First-principles data

With r²SCAN, we obtain for Sr2FeVO6 (P4/mmm) (at 16 GPa) a D(E) averaged from about 0.2 eV below to about 0.2 eV above E_F of 0.208 states/eV per atom, a spin polarization ratio near the Fermi energy of -28.40 % and a maximum local spin moment of 3.088 μB. Calculations on a 2D slab of In2GaAlSe6 with HSE yield a computed minimum direct band gap of 1.987 eV. With PBEsol0, we obtain for Pb2ZrTiO6 (Pmm2, orthorhombic) a computed band gap E_g of 4.37 eV. With RPBE, we obtain for PbSnO2 (P4mm, tetragonal) (under uniaxial strain of +0.5% in the [110] direction) a computed band gap E_g of 0.72 eV. Measurements on unstrained InAs (F-43m) find a volume of 27.79 Å³/atom (diffraction). Calculations on wurtzite InAs (P63mc) (-3% biaxial strain in the (0001) plane) with GGA-PBEsol yield a cell volume per atom of 27.1 Å3/atom. Calculations on PbSnAs2 (R3m, rhombohedral) with r2SCAN+rVV10 yield a hole effective mass (harmonic mean over directions) of 0.391 m_e. With GGA-PBE, we obtain for Pt3Se4S2 (R3, rhombohedral) ((0001)-plane biaxial strain: -2%) (remark: doubtful) a D(E) averaged from about 0.2 eV below to about 0.2 eV above E_F of 0.150 states/eV per atom. In the lab, unstrained CuInTe2 (chalcopyrite, I-42d) shows a density of 6.1 g/cm³. In the lab, unstrained CuInTe2 (I-42d) shows a = 6.167, c = 12.34 Å (diffraction). With GGA-PBE, we obtain for chalcopyrite CuInTe2 ((110)-plane biaxial strain: +0.75%) an a-axis lattice constant of 6.301 Å, a lattice constant c of 12.73 Å, a density of 5.697 g cm⁻³, a mean NN distance of 2.678 Å, a smallest first-neighbour distance of tellurium of 2.615 Å and a maximum distance from Te to its first-shell neighbors of 2.874 Å. With r²SCAN, we obtain for HgZn3S4 (P3m1, trigonal) a cell volume per atom of 21.0 Å3/atom. With GGA-PBEsol, we obtain for Cd3SeTe2 (P-3m1, trigonal) a cell volume per atom of 25.5 Å3/atom. Experiment gives C (diamond, Fd-3m) at ambient pressure a hole mass of 0.75 m_e (Hall effective mass). Calculations on diamond (C) (under 2 GPa pressure) with r²SCAN yield a hole effective mass (harmonic mean over directions) of 0.320 m_e. Calculations on La2FeAlO6 (P4/mmm, tetragonal) with LAK yield a D(E) averaged from about 0.2 eV below to about 0.2 eV above E_F of 0.281 states/eV per atom, a spin polarization ratio near the Fermi energy of -33.23 % and a maximum local spin moment of 2.242 μB. With r²SCAN, we obtain for MoCuCo2 (P4/mmm, tetragonal) a computed band gap E_g of 0.00 eV. With optB86b-vdW, we obtain for W2Co (Fmmm, orthorhombic) a D(E) averaged from about 0.2 eV below to about 0.2 eV above E_F of 0.568 states/eV per atom and an average Fermi velocity of 4.662 10⁵ m/s. With GGA-PBE, we obtain for GeSi9 (R3m, rhombohedral) (under uniaxial strain of -1% in the [1-100] direction) an effective mass of electrons of 0.27 m_e. Calculations on CuAg2TeS3I (Cm, monoclinic) with GGA-PBE yield a cell volume per atom of 25.4 Å3/atom.